First-principles data

formula  space group  system  experiment  functional  remark  result
Ga8P7As  P1  neutral As-on-P antisite (site 4 of 7), 32-atom cell  -  RS-DDH  -  calculated largest energy gap near the Fermi level 2.045 eV; calculated occupied-unoccupied gap 2.045 eV
CsB<sub>3</sub>H<sub>3</sub>  Fm-3m  neutral H vacancy (V<sub>H</sub>), 28-atom simulation cell  -  HSE06  -  calculated largest energy gap near the Fermi level 2.588 eV; calculated occupied-unoccupied gap 2.588 eV; total magnetization of the cell 1 Bohr magnetons; maximum site-projected spin moment 0.254 Bohr magnetons
antifluorite dimagnesium silicide  -  -  band gap 0.78 eV (antifluorite, indirect, extrapolated to 0 K, electrical measurements)  optB88-vdW  -  calculated largest energy gap near the Fermi level 0.327 eV; calculated occupied-unoccupied gap 0.327 eV
CdBa<sub>2</sub>Se<sub>3</sub>  Pnma  -  -  r2SCAN  -  calculated largest energy gap near the Fermi level 2.146 eV; calculated occupied-unoccupied gap 2.146 eV
ScSbSeTe<sub>2</sub>  P1  -  -  optB88-vdW  -  calculated largest energy gap near the Fermi level 0.442 eV; calculated occupied-unoccupied gap 0.442 eV
2H β-CuCNS  -  -  band gap 3.6 eV  LDA  -  calculated largest energy gap near the Fermi level 1.973 eV; calculated occupied-unoccupied gap 1.973 eV
ordered In<sub>0.4</sub>Al<sub>0.6</sub>N  I-4m2  neutral Al-on-In antisite defect (Al<sub>In</sub>), 50-atom simulation cell  -  DD-PBE0  -  calculated largest energy gap near the Fermi level 2.948 eV; calculated occupied-unoccupied gap 2.948 eV
BaCuBiTe3  P-1  neutral Cu vacancy, 36-atom cell  -  AM05  -  calculated largest energy gap near the Fermi level 0.665 eV; calculated occupied-unoccupied gap 0.000 eV
TaGaBa<sub>4</sub>O<sub>8</sub>  Cmmm  Rb dopant on a Ba site (Rb<sub>Ba</sub>) (site 1 of 2), doped with 25% rubidium  -  r²SCAN+SOC  -  calculated largest energy gap near the Fermi level 3.809 eV; calculated occupied-unoccupied gap 0.000 eV
Zn<sub>2</sub>NI  Pnma  Br dopant on an I site (Br<sub>I</sub>), sublattice concentration 1/8  -  PBEsol  -  calculated largest energy gap near the Fermi level 1.859 eV; calculated occupied-unoccupied gap 1.859 eV
stannite copper zinc tin sulphide  -  Rh dopant on a Sn site (Rh<sub>Sn</sub>), sublattice concentration 1/5  -  HSE06  doubtful: a missing or small moment may come from starting with too little spin, or none  calculated largest energy gap near the Fermi level 0.842 eV; calculated occupied-unoccupied gap 0.000 eV
GaLaSe<sub>2</sub>  Pm  -  -  SCAN  -  calculated largest energy gap near the Fermi level 0.716 eV; calculated occupied-unoccupied gap 0.716 eV
SrCsN<sub>9</sub>  C2/c  -  -  HSEsol  -  calculated largest energy gap near the Fermi level 5.037 eV; calculated occupied-unoccupied gap 5.037 eV
ordered PbS<sub>0.5</sub>Se<sub>0.5</sub>  Cmmm  Sn dopant on a Pb site (Sn<sub>Pb</sub>) (next to 2 S and 4 Se), doped with 6.25% tin  undoped PbS0.5Se0.5 (alloy, Fm-3m): band gap 0.33 eV (300 K)  HSE06  -  calculated largest energy gap near the Fermi level 0.592 eV; calculated occupied-unoccupied gap 0.592 eV
LiH<sub>3</sub>N<sub>3</sub>C<sub>3</sub>O<sub>3</sub>Cl  R3m  neutral O vacancy (V<sub>O</sub>), 28-atom simulation cell  -  r2SCAN  -  calculated largest energy gap near the Fermi level 3.823 eV; calculated occupied-unoccupied gap 3.823 eV
calcium metastannate  R-3  -  band gap 4.4 eV (powder, optical absorption)  LDA  -  calculated largest energy gap near the Fermi level 3.080 eV; calculated occupied-unoccupied gap 3.080 eV
Ag<sub>3</sub>RuCa<sub>2</sub>O<sub>6</sub>  C2/m  Zn dopant on an Ag site (Zn<sub>Ag</sub>) (3-fold site), sublattice concentration 1/9  -  HSE06  not the ground state; doubtful: the k-mesh, or the interpolation on it, may be too coarse  calculated largest energy gap near the Fermi level 0.877 eV; calculated occupied-unoccupied gap 0.071 eV
CaTa4O11  P6322  Hf substituting for Ta (site 2 of 2), 1 in 8  undoped CaTa4O11 (P6322): band gap 4.4 eV (powder)  HSE06  -  calculated largest energy gap near the Fermi level 3.016 eV; calculated occupied-unoccupied gap 1.926 eV; total magnetization of the cell 1 Bohr magnetons; maximum site-projected spin moment 0.441 Bohr magnetons
ordered NiSe<sub>0.5</sub>S<sub>1.5</sub>  -  isolated sheet  -  HSEsol  -  calculated largest energy gap near the Fermi level 0.704 eV; calculated occupied-unoccupied gap 0.704 eV
calcium monoaluminate  P2<sub>1</sub>/m  Rh dopant on an Al site (Rh<sub>Al</sub>) (site 2 of 2), sublattice concentration 1/8  -  HSE06  -  calculated largest energy gap near the Fermi level 4.761 eV; calculated occupied-unoccupied gap 4.761 eV
alpha-lithium nitridovanadate  -  neutral vanadium vacancy (Vac<sub>V</sub>), 48-atom simulation cell  -  r2SCAN  -  calculated largest energy gap near the Fermi level 1.352 eV; calculated occupied-unoccupied gap 0.000 eV
CaTeO4  I41/a  -  -  PBEsol  -  calculated largest energy gap near the Fermi level 2.039 eV; calculated occupied-unoccupied gap 2.039 eV
Mn<sub>3</sub>K<sub>2</sub>S<sub>4</sub>  P2/c  neutral S vacancy (V<sub>S</sub>) (site 2 of 2), 36-atom simulation cell  -  r²SCANh  not the ground state  calculated largest energy gap near the Fermi level 1.558 eV; calculated occupied-unoccupied gap 1.558 eV; total magnetization of the cell 60 Bohr magnetons; maximum site-projected spin moment 4.499 Bohr magnetons
hexagonal zinc metatitanate  -  Na dopant on a Zn site (Na<sub>Zn</sub>), sublattice concentration 1/8  undoped ZnTiO3 (R-3): band gap 3.1 eV  BEEF-vdW  -  calculated largest energy gap near the Fermi level 3.165 eV; calculated occupied-unoccupied gap 0.000 eV